DFT results

1. FeLaO₃ (space group No. 127): DFT-PBEsol density of states within about 0.2 eV of the Fermi level 0.531 states/eV per atom, spin polarisation near the Fermi level -64.66 %, largest spin moment on one atom 2.454 μB; vs experiment: FeLaO3 (orthorhombic perovskite, Pnma): ordered moment 4.6 μB (for Fe)
2. SnIn₂Cu₄ (space group No. 166), external pressure of 6 GPa: TASK density of states within about 0.2 eV of the Fermi level 0.301 states/eV per atom
3. W₃Ti₂Ta₃ (space group No. 71), +1.6% strain along the [001] axis, no transverse cell relaxation: DFT-r2SCAN density of states within about 0.2 eV of the Fermi level 0.976 states/eV per atom, energy relative to the unstrained cell 3.765 meV/atom, uniaxial stress, positive in tension 4.427 GPa
4. TaZrTiSe₆ (space group No. 156), biaxially strained by -3% in the (0001) plane: DFT (LDA) density of states within about 0.2 eV of the Fermi level 0.405 states/eV per atom
5. AlAu (space group No. 65): DFT (LDA) density of states within about 0.2 eV of the Fermi level 0.211 states/eV per atom, mean Fermi velocity 12.68 10⁵ m/s
6. Ga₂Au₂CaSr (space group No. 164), uniaxially strained by -2% along [0001]: DFT-PBEsol (remark: doubtful: the k-mesh, or the interpolation on it, may be too coarse) density of states within about 0.2 eV of the Fermi level 0.547 states/eV per atom
7. AlHf₄C₂As (space group No. 187), constrained to the Hf₄InC₂As lattice: rMS-RPBEl density of states within about 0.2 eV of the Fermi level 0.417 states/eV per atom
8. Ti4MnMoNi2 (space group P4/mmm): DFT-HSE06 density of states within about 0.2 eV of the Fermi level 0.357 states/eV per atom
9. SrTeSe₂ (space group No. 99): DFT-r2SCAN (remark: doubtful: the k-mesh, or the interpolation on it, may be too coarse) density of states within about 0.2 eV of the Fermi level 0.014 states/eV per atom
10. orthorhombic Cu₃Ge, uniaxially strained by -2% along [100]: DFT-PBEsol density of states within about 0.2 eV of the Fermi level 0.276 states/eV per atom, energy relative to the unstrained cell 2.458 meV/atom, uniaxial stress, positive in tension -3.025 GPa
11. Ga₂PdPtSc₂ (space group No. 187): DFT (LDA) density of states within about 0.2 eV of the Fermi level 0.453 states/eV per atom
12. SnMo₆Ge (space group No. 123): DFT-r2SCAN density of states within about 0.2 eV of the Fermi level 0.862 states/eV per atom, shear modulus (Hill average) 52.55 GPa, Young's modulus (Hill average) 146.5 GPa, elastic constant C11 328.4 GPa, elastic constant C12 159.0 GPa, elastic constant C13 205.8 GPa
13. LiAu₆Mn (space group No. 12), constrained to the MnAu₆Zn lattice: DFT-r2SCAN density of states within about 0.2 eV of the Fermi level 0.301 states/eV per atom, spin polarisation near the Fermi level -14.83 %, largest spin moment on one atom 4.242 μB
14. RuNb₃ (space group No. 223), uniaxially strained by +1% along [111]: r2SCAN+rVV10 density of states within about 0.2 eV of the Fermi level 0.665 states/eV per atom, energy relative to the unstrained cell 0.858 meV/atom, uniaxial stress, positive in tension 1.653 GPa
15. Ag₃Cl₅ (space group No. 12), uniaxially strained by +2% along [010]: vdW-DF2 density of states within about 0.2 eV of the Fermi level 0.377 states/eV per atom, energy relative to the unstrained cell 0.197 meV/atom, uniaxial stress, positive in tension 0.433 GPa
16. Hg₂Mn₂STe₃ (space group No. 160): DFT (LDA) (remark: not the ground state) density of states within about 0.2 eV of the Fermi level 0.113 states/eV per atom, spin polarisation near the Fermi level 14.83 %, largest spin moment on one atom 4.436 μB